Computed values

BaSrZr2O6 (Amm2), +1.5% uniaxial strain along [010] by PBEsol -> average volume per atom 14.5 Å3/atom
HfZrMo4 (F-43m), at 15 GPa by PBE -> average volume per atom 17.0 Å3/atom
ordered Ge$_{1.5}$Si$_{1.5}$N$_4$ (R3, no. 146), biaxially strained by -1% in the (0001) plane by PBE -> average volume per atom 10.5 Å3/atom
ReNiP (P$\bar{6}$2m, no. 189) by PET-OMat-S (machine-learned potential) -> average volume per atom 12.1 Å3/atom
MgGe$_2$TiTe$_5$ (P3m1, no. 156) by rev-vdW-DF2 -> average volume per atom 27.6 Å3/atom
Pt$_2$Co$_3$Ni$_3$ (P4mm, no. 99) by SevenNet-l3i5 (machine-learned potential) -> average volume per atom 12.1 Å3/atom
ordered Sn$_{0.5}$Si$_{0.5}$O$_2$ (C2, no. 5), ε_[001] = -2%, uniaxial by PET-OMat-S (machine-learned potential) -> average volume per atom 18.5 Å3/atom
TaWMo$_2$ (P2/m, no. 10), biaxially strained by -2% in the (001) plane by PBE -> average volume per atom 16.1 Å3/atom
double perovskite La$_2$CrFeO$_6$ (R$\bar{3}$, no. 148), ε_[1$\bar{1}$00] = +3%, uniaxial by PBEsol -> average volume per atom 11.7 Å3/atom
TiNb$_2$TaO$_8$ (Pm, no. 6) by MACE-MPA-0 (machine-learned potential) -> average volume per atom 11.9 Å3/atom
Cr2VAs2I2 (C2/m), -2% biaxial strain in the (001) plane by PBEsol (remark: doubtful: the run may have ended in a false, metastable or unconverged electronic or spin state) -> average volume per atom 21.3 Å3/atom
SnSi$_5$Ge$_6$ (P$\bar{4}$m2, no. 115) by PBE -> average volume per atom 23.2 Å3/atom
ordered W$_{0.75}$Mo$_{0.25}$Te$_2$ (P$\bar{6}$m2, no. 187) by optB88-vdW -> average volume per atom 27.4 Å3/atom
GdScO3 (P3m1) by LDA -> average volume per atom 12.1 Å3/atom [observed: GdScO3 (Pnma): volume 12.47 Å³/atom (diffraction)]
epsilon-TiH$_2$ (I4/mmm, no. 139) by r2SCAN -> average volume per atom 7.1 Å3/atom [observed: volume 7.25 Å³/atom (diffraction)]
InGaAlP$_3$ (P3m1, no. 156) by PBE -> average volume per atom 22.6 Å3/atom
Ti$_5$Mo$_2$C$_3$N$_4$ (Cm, no. 8), biaxially strained by -1.5% in the (001) plane by PBEsol -> average volume per atom 9.5 Å3/atom
NiAgCu2 (P2) by MACE-MPA-0 (machine-learned potential) -> average volume per atom 13.3 Å3/atom
ordered Cd$_{0.5}$Zn$_{0.5}$Se (P3m1, no. 156) by MACE-MPA-0 (machine-learned potential) -> average volume per atom 26.9 Å3/atom
Cs2RbPb3I9 (P-3m1) by PET-OMAD-S (machine-learned potential) -> average volume per atom 48.8 Å3/atom
Co$_3$RuGeSi$_3$ (R3, no. 146) by MACE-MPA-0 (machine-learned potential) -> average volume per atom 11.8 Å3/atom
spinel MgV$_2$O$_4$ (Fd$\bar{3}$m, no. 227) by SevenNet-l3i5 (machine-learned potential) (remark: not the ground state) -> average volume per atom 11.2 Å3/atom [observed: volume 10.66 Å³/atom (diffraction)]
PdCuAl$_2$ (P$\bar{3}$m1, no. 164) by EAM (force field) -> average volume per atom 17.4 Å3/atom
In$_2$AlAs$_3$ (I$\bar{4}$m2, no. 119) by PET-OMat-S (machine-learned potential) -> average volume per atom 27.4 Å3/atom